At the r²SCAN+rVV10 level, 2H-tin disulfide (#164) shows a volume of 23.1 Å³ per atom.

At the r²SCAN+rVV10 level, PdScP (#216) shows a volume of 17.6 Å³ per atom.

At the r2SCAN level, IrV₃B₄ (#47) shows a volume of 9.2 Å³ per atom.

At the r2SCAN level, K4AgGaS4 (I222) shows a volume of 27.5 Å³ per atom.

At the PBEsol level, diplatinum silicide (Pt₂Si) (#139) shows a volume of 15.3 Å³ per atom. When it is measured, the volume is 15.49 Å³/atom (diffraction).

According to r2SCAN, BiPt₂Sc₅ (#140) has a volume of 21.6 Å³ per atom.

According to HSE06+D3, Ga2Te5(NH2)2 (P1) has a volume of 20.1 Å³ per atom.

According to r2SCAN, MnP-type PdGe (Pnma) has a volume of 16.1 Å³ per atom. In the lab, it shows a volume of 15.75 Å³/atom (diffraction).

At the r2SCAN level, CuSrSb (#187) shows a volume of 26.4 Å³ per atom.

At the r2SCAN level, Ru₃ULa₃ (#161) shows a volume of 26.2 Å³ per atom.

At the r2SCAN level, Co₄LuCe (#216) shows a volume of 14.9 Å³ per atom.

At the r2SCAN level, AlMg₂Si₃ (#123) shows a volume of 16.4 Å³ per atom.

At the r²SCAN+rVV10 level, SrRa₂Cl₆ (#174) shows a volume of 29.2 Å³ per atom.

At the r²SCAN+rVV10 level, Na3PS4 (I-43m) shows a volume of 20.7 Å³ per atom. Experimentally, Na3PS4 (P-421c) has a volume of 21.44 Å³/atom (300 K, diffraction).

According to r2SCAN, RuY₃As₂ (#164) has a volume of 24.2 Å³ per atom.

According to r²SCAN+rVV10, Rb₂TeI₂Cl₄ (#2) has a volume of 34.4 Å³ per atom.

According to r2SCAN, W₄Sr₇O₁₉ (#12) (ISPIN = 1) has a volume of 13.2 Å³ per atom.

According to r²SCAN+rVV10, ThLaN₂Br (#10) has a volume of 21.7 Å³ per atom.

At the r2SCAN level, CaRbI₃ (#63) shows a volume of 42.5 Å³ per atom.

At the r2SCAN level, BiLiSiO₅ (#9) shows a volume of 12.7 Å³ per atom.

At the r²SCAN+rVV10 level, Cs2LiRhCl6 (Fm-3m) shows a volume of 25.0 Å³ per atom.

At the HSE06 level, Zn₃LiKO₄ (#8) shows a volume of 12.4 Å³ per atom.

According to r²SCAN+rVV10, SnCSb (#164) has a volume of 23.5 Å³ per atom.

At the r2SCAN level, SnPoF6 (Fm-3m) shows a volume of 23.1 Å³ per atom.